{"compound": "F13Hf2Na5", "space_group": "No. 12", "method": "PBE", "formation energy from the elements [eV/atom]": -3.33}
{"compound": "AsLiOs", "space_group": "No. 129", "method": "r2SCAN", "average volume per atom [Å³/atom]": 16.5}
{"compound": "BaRhGe3", "space_group": "I4mm", "method": "r2SCAN", "formation energy from the elements [eV/atom]": -0.59}
{"compound": "Na2Ca2(CO3)3", "space_group": "Amm2", "observed": "density = 2.6 g/cm³ (shortite, printed as specific gravity)", "method": "r2SCAN", "mass density [g/cm3]": 2.64, "energy relative to competing phases [meV per atom]": -16, "crystal binding energy relative to isolated atoms [eV/atom]": 5.66}
{"compound": "Bi2CsF7", "space_group": "No. 164", "method": "r2SCAN", "average volume per atom [Å³/atom]": 16.2}
{"compound": "Lu2O6", "space_group": "No. 194", "method": "r2SCAN", "average volume per atom [Å³/atom]": 22.9}
{"compound": "Cs2KNbSn5", "space_group": "No. 63", "method": "r2SCAN", "net magnetization [μB/atom]": 0.05}
{"compound": "AlMnTh", "space_group": "No. 38", "method": "r2SCAN", "formation energy from the elements [eV/atom]": -0.27}
{"compound": "AgK2Se4V", "space_group": "No. 70", "system": "no spin", "observed": "AgK2Se4V (Fddd): volume = 28.67 Å³/atom (diffraction)", "method": "r2SCAN+rVV10", "average volume per atom [Å³/atom]": 28.0}
{"compound": "Cs3(OH)3·2H2O", "space_group": "No. 8", "method": "r2SCAN+rVV10", "average volume per atom [Å³/atom]": 13.9}
{"compound": "CoF3", "space_group": "No. 55", "observed": "CoF3 (R-3c): ordered moment = 4.4 μB (for Co, 4.2 K)", "method": "r2SCAN+U", "maximum local magnetic moment [μB]": 3.09, "spontaneous magnetization [T]": 0.00, "min(E_non-FM) − EFM [meV per magnetic atom]": -198}
{"compound": "Co4GeSi3", "space_group": "No. 146", "method": "r2SCAN", "mass density [g/cm3]": 7.49, "energy relative to competing phases [meV per atom]": 42, "crystal binding energy relative to isolated atoms [eV/atom]": 4.94, "electronic DOS g(EF) [per eV per atom]": 0.17}
{"compound": "BaCaMn2O6", "space_group": "No. 159", "method": "r2SCAN", "net magnetization [μB/atom]": 0.00}
{"compound": "Ag2HgS4Sn", "space_group": "No. 121", "method": "r2SCAN+rVV10", "average volume per atom [Å³/atom]": 24.3}
{"compound": "Au3O2(CO3)", "space_group": "P-1", "method": "r2SCAN+rVV10", "formation energy from the elements [eV/atom]": -0.49}
{"compound": "GaP4Ta4Te4", "space_group": "No. 216", "method": "PBE", "mass density [g/cm3]": 6.93, "energy relative to competing phases [meV per atom]": 378, "crystal binding energy relative to isolated atoms [eV/atom]": 4.80, "electronic DOS g(EF) [per eV per atom]": 0.40}
{"compound": "FeMnSe2", "space_group": "No. 122", "method": "r2SCAN", "maximum local magnetic moment [μB]": 4.21, "spontaneous magnetization [T]": 0.12, "min(E_non-FM) − EFM [meV per magnetic atom]": -184}
{"compound": "BLuN2", "space_group": "No. 122", "method": "r2SCAN+rVV10", "average volume per atom [Å³/atom]": 9.2}
{"compound": "Cu2GaInS4", "space_group": "No. 82", "method": "PBE", "formation energy from the elements [eV/atom]": -0.54}
{"compound": "ZnCoMnO3", "space_group": "Cc", "method": "r2SCAN+U", "maximum local magnetic moment [μB]": 4.00, "spontaneous magnetization [T]": 0.00, "min(E_non-FM) − EFM [meV per magnetic atom]": -79}
{"compound": "Ac2NiPdO6", "space_group": "R-3", "method": "r2SCAN+U", "average volume per atom [Å³/atom]": 12.8}
{"compound": "AsCCaTc2", "space_group": "No. 63", "method": "the learned potential PET-MAD, at its own relaxed structure and not DFT's", "volume from machine-learning force field relaxation without DFT refinement [Å³/atom]": 15.86, "MLIP formation energy of the MLIP-relaxed structure [eV/atom]": -0.389, "energy above hull after MLIP-only relaxation [meV per atom]": 161}
{"compound": "CuIn5Te8", "space_group": "No. 111", "method": "r2SCAN+rVV10", "average volume per atom [Å³/atom]": 34.1}
{"compound": "KLu2AuO4", "space_group": "P-6m2", "method": "r2SCAN+rVV10", "net magnetization [μB/atom]": 0.00}